DFT results

Formula  Symmetry  Case  Method  Remark  Result  lab value
GaAlNSb  Pmm2  -  LDA  -  mean density of states in a window of roughly ±0.2 eV centred on EF 0.309 states/eV per atom; avg. Fermi velocity vF 7.308 10⁵ m/s  -
rutile HfO2  P42/mnm  -  r2SCAN+D3(BJ)-ATM  -  G_VRH 108.7 GPa; VRH-averaged elastic modulus E 281.6 GPa; C11 286.9 GPa; C12 203.6 GPa; C13 156.0 GPa  HfO2 (P21/c): shear modulus = 109.2 GPa (powder, sonic resonance at room temperature); HfO2 (monoclinic, P21/c): Young's modulus = 240 GPa (298 K)
GeSi3O8  C2/m  -  AM05  -  theoretical band gap 3.4 eV  -
PtPdSi2  P21/m  -  PET-OMat-S (machine-learned potential)  -  bulk modulus B0 157 GPa  -
stannite-type Cu2MnSnS4  -  ε_biax = +0.75% in the (001) plane  GGA-PBEsol  -  mean density of states in a window of roughly ±0.2 eV centred on EF 0.164 states/eV per atom; spin polarization around the Fermi energy 26.42 %; maximum spin magnetic moment on a single atom 3.781 Bohr magnetons; ΔE vs. the undeformed cell 0.541 meV/atom; mean in-plane stress (negative in compression) 0.585 GPa  Cu2MnSnS4 (I-42m): ordered moment = 4.28 μB (for Mn, at 2 K, by neutron diffraction, on a single crystal)
CuO  P42/mmc  on the lattice of AgO  MACE-MPA-0 (machine-learned potential)  without LO-TO splitting  maximum zone-center phonon frequency (no LO-TO splitting) 312 cm^-1  unstrained CuO (monoclinic tenorite, C2/c): highest zone-centre phonon = 633.5 cm⁻¹ (powder, in situ Raman)
ZrSnS4  -  nanosheet, in-plane εxx = εyy = +0.5%  GGA-PBEsol  -  VBM depth below vacuum 6.6 eV  -
YScSi2O7  C2  +2% uniaxial strain along [100], other dimensions held  PBE+D3(BJ)-ATM  -  ΔE vs. the undeformed cell 4.365 meV/atom; σ_uniaxial (tensile > 0) 5.633 GPa  -
NiIn3  P63/mmc  -  GGA-PBE  doubtful: it includes the strain energy of another functional's geometry  relative energy E_rel (reference: Immm structure) 154.0 meV/atom  -
InBN2  Cm  at p = 12 GPa  rev-vdW-DF2  -  theoretical band gap 0.0 eV  -
LuGaAl2O6  R3  -  SevenNet-0 (machine-learned potential)  -  G_VRH 83.73 GPa; VRH-averaged elastic modulus E 217.5 GPa; C11 335.6 GPa; C12 152.9 GPa; C13 98.96 GPa; C33 271.9 GPa  -
HgMg2S2Se  P3m1  -  GGA-PBEsol  -  theoretical band gap 1.0 eV  -
HgSiNSb  P3m1  -  GGA-PBE  -  frequency of the lowest Γ-point optical mode (negative values denote imaginary frequencies) 37.45 cm^-1  -
TlNaTiF6  F-43m  constrained to the KNaTiF6 lattice  GGA-PBE  -  theoretical band gap 3.6 eV  -
MgGeN2  R3m  -  PW91  -  atomic volume 13 Å^3/atom  -
CaPbZr2O6  Pmm2  -  LDA  doubtful  nearest-neighbor distance averaged over all atoms 2.093 Å; a-axis lattice constant 4.024 Å  -
In3GaSb4  Pmm2  -  GGA-PBEsol  -  crystal density 5.654 g/cc; nearest-neighbor distance averaged over all atoms 2.740 Å; a-axis lattice constant 4.539 Å; lattice parameter b 9.100 Å; lattice parameter c 6.409 Å; mean Sb-site bond distance (CN = 4) 2.782 Å  -
Mn3Ge  Pm-3m  -  PET-OMat-S (machine-learned potential)  -  atomic volume 12 Å^3/atom  -
orthorhombic tridymite (SiO2)  C2221  ε_biax = -1% in the (001) plane  GGA-PBE  -  ΔE vs. the undeformed cell 0.840 meV/atom; mean in-plane stress (negative in compression) -0.665 GPa  -
Ta2O5  Pmmn  -  BLYP  -  average electron effective mass 0.48 m0  -
Cs2Mg2SbBi  P4mm  -  PBEsol+D3  -  formation enthalpy -0.6 eV/atom  -
SnSi2O6  C2  +2.4% biaxial strain in the (100) plane  SevenNet-l3i5 (machine-learned potential)  -  atomic volume 15 Å^3/atom  -
MnPtNi2  Pmmm  uniaxial [001] strain of +1%  GGA-PBE  -  first-shell Mn bond distance (max.) 2.696 Å; mean lateral strain ε_lat -0.337 %  -
gamma-Si3N4  Fd-3m  -  GLLB-SC  -  theoretical band gap 5.8 eV  band gap = 4.8 eV (c (cubic))